{"formula": "Sr2Rh3O8", "sg": "C2/m", "xc": "r²SCAN", "volume [Å³ per atom]": 13.7}
{"formula": "Gd2SnS5", "sg": "Pbam", "xc": "r²SCAN", "volume [Å³ per atom]": 21.2, "lab value": "volume = 20.85 Å³/atom (293 K, diffraction)"}
{"formula": "Y5RuIr2", "sg": "Pbam", "xc": "r²SCAN", "volume [Å³ per atom]": 23.7}
{"formula": "BaAg4Al9", "sg": "I4/mcm", "xc": "r²SCAN", "volume [Å³ per atom]": 18.8}
{"formula": "Ta3Mo2Mn", "sg": "Cmmm", "xc": "r²SCAN", "volume [Å³ per atom]": 15.9}
{"formula": "NiMnS4", "sg": "Imma", "xc": "r²SCAN", "volume [Å³ per atom]": 17.9}
{"formula": "Li2Au", "sg": "Pnma", "xc": "r²SCAN", "volume [Å³ per atom]": 15.4}
{"formula": "Au2I6Br", "sg": "P-1", "xc": "r2SCAN+rVV10", "volume [Å³ per atom]": 37.1}
{"formula": "NiCm2SnO6", "sg": "P21/c", "xc": "r2SCAN+U", "volume [Å³ per atom]": 12.5}
{"formula": "UPd2Sn", "sg": "Pnma", "xc": "r²SCAN", "volume [Å³ per atom]": 20.3}
{"formula": "RuPt5", "sg": "P4/mmm", "xc": "r²SCAN", "volume [Å³ per atom]": 15.0}
{"formula": "Li2PbCdBr6", "sg": "R3", "xc": "r2SCAN+rVV10", "volume [Å³ per atom]": 27.2}
{"formula": "H2SeBr6", "sg": "C2/c", "xc": "r2SCAN+rVV10", "volume [Å³ per atom]": 27.1}
{"formula": "HfZr2Pd9", "sg": "P4/mmm", "xc": "r²SCAN", "volume [Å³ per atom]": 15.9}
{"formula": "MgPd2Al", "sg": "Fm-3m", "xc": "r²SCAN", "volume [Å³ per atom]": 14.8}
{"formula": "Y2RhPd3Ga4", "sg": "P-4m2", "xc": "r²SCAN", "volume [Å³ per atom]": 18.1}
{"formula": "HfBr2Cl6", "sg": "C2/c", "xc": "r2SCAN+rVV10", "volume [Å³ per atom]": 29.2}
{"formula": "Sr2CuAu3Ge4", "sg": "P-4m2", "xc": "r²SCAN", "volume [Å³ per atom]": 20.8}
{"formula": "Zr2Te", "sg": "C2/m", "xc": "r2SCAN+rVV10", "volume [Å³ per atom]": 24.8}
{"formula": "MnNpCl5", "sg": "C2/c", "xc": "r2SCAN+U", "volume [Å³ per atom]": 33.4}
{"formula": "Fe2Pd8Sb", "sg": "C2/m", "xc": "r²SCAN", "volume [Å³ per atom]": 15.1}
{"formula": "Cs2UTa3O12", "sg": "R-3m", "xc": "r²SCAN", "volume [Å³ per atom]": 16.9}
{"formula": "C4H14Cl2N2O", "sg": "C2/c", "xc": "r2SCAN+rVV10", "volume [Å³ per atom]": 8.6, "lab value": "volume = 8.99 Å³/atom (296 K, diffraction)"}
{"formula": "Zr3P", "sg": "Pnma", "xc": "r²SCAN", "volume [Å³ per atom]": 19.9}
{"formula": "TaVSn", "sg": "Cmcm", "xc": "r²SCAN", "volume [Å³ per atom]": 17.7}
{"formula": "LiCuPa2Se6", "sg": "P1", "xc": "r2SCAN+rVV10", "volume [Å³ per atom]": 26.0}
{"formula": "Gd4CoCl5", "sg": "C2/m", "xc": "r2SCAN+rVV10", "volume [Å³ per atom]": 26.6}
{"formula": "La4Ag2O", "sg": "I4/mmm", "xc": "r²SCAN", "volume [Å³ per atom]": 27.6}
{"formula": "Zr2VPdN", "sg": "P4/mmm", "xc": "r²SCAN", "volume [Å³ per atom]": 15.7}
{"formula": "PdC4N2H6Br2", "sg": "P21/c", "xc": "r2SCAN+rVV10", "volume [Å³ per atom]": 14.3, "lab value": "volume = 14.79 Å³/atom (173 K, diffraction)"}
{"formula": "Y11Co4In9", "sg": "Cmmm", "xc": "r²SCAN", "volume [Å³ per atom]": 23.9}
{"formula": "Na2YScS4", "sg": "P2/m", "xc": "r²SCAN", "volume [Å³ per atom]": 21.4}